Simulation summary

formula, symmetry, experimental value, method, shear modulus [GPa], E-modulus [GPa]
Ca2 O6 Sb1 Y1, #14, -, r2SCAN meta-GGA, 81, 206
Al2 Ca5 Sb6, #55, "shear modulus = 24.8 GPa (polycrystal, 300 K, ultrasonic sound velocities)", r2SCAN+rVV10, 28, 69
B1 Ba1 S3, #1, -, r2SCAN+rVV10, 13, 34
As2 Ge3 Te6, #166, -, r2SCAN+D4, 27, 66
In4 Ni1 Sr1, #63, -, GGA-PBEsol, 32, 81
Li2 Nb3 O10 Sr2, #139, -, r2SCAN+rVV10, 80, 198
HgGa4Sb4Te, R3m, -, r2SCAN meta-GGA, 29, 73
Cd4Te3Se, Pmm2, -, r2SCAN+rVV10, 14, 37